DFT results

[DFT-HSE06] Al7N2P2As3 (#8): density = 3.364 g/cm³, mean distance to the nearest neighbour = 2.178 Å, lattice constant a = 12.20 Å, lattice constant b = 3.711 Å, lattice constant c = 11.01 Å, β of the conventional cell = 94.18 °
[rev-vdW-DF2] beta-InSe, (0001) biaxial strain, ε∥ = +2%, ε⊥ = 0 (remark: without LO-TO splitting): highest zone-center phonon frequency = 210 cm-1; vs observed: unstrained InSe (P63/mmc): highest zone-centre phonon 226.7 cm⁻¹ (single crystal, Raman)
[DFT-PBEsol] V3GaO8 (Cm), spins ferromagnetic: formation energy = -2.33 eV/atom
[DD-RSH-CAM] CsRbLa2O4 (#187), -3% uniaxial deformation along [1-100]: calculated band gap = 5.54 eV
[DFT-r2SCAN] Hg3ZnS2Te2 (P3m1), +1.2% biaxial strain in the (0001) plane: energy relative to the unstrained cell = 2.097 meV/atom, mean in-plane stress, positive in tension = 0.980 GPa
[HISS] MnAuNiAl (#47), at the lattice parameters of MnRhNiAl (remark: doubtful: it relaxed to a cell whose proportions differ from the given one's by over 8%): net magnetic moment = 1.25 μB/atom
[DFT-PBEsol] Ni3CoPt4 (#12): calculated band gap = 0.00 eV
[vdW-DF3-opt2] rock salt InP, under an applied pressure of 1 GPa: volume = 20.8 Å³/atom; vs observed: InP (F-43m) at ambient pressure: volume 25.03 Å³/atom (diffraction)
[rev-vdW-DF2] NbCdI4 (#12): formation energy = -0.64 eV/atom
[rVV10] C2Cl2FNS (#19), biaxial ε∥ = +2.4%, (001) plane: volume = 19.7 Å³/atom; vs observed: unstrained C2Cl2FNS (P212121): volume 20.56 Å³/atom (193 K, diffraction)
[MACE-MPA-0 (machine-learned potential)] ordered In0.8Ga0.2Sb (#166): lowest optical phonon at the zone centre (negative if imaginary) = 35.60 cm⁻¹
[GW (G₀W₀@HSE06)] NaLaAg2Cl6 (#146), under an applied pressure of 6 GPa: calculated band gap = 5.12 eV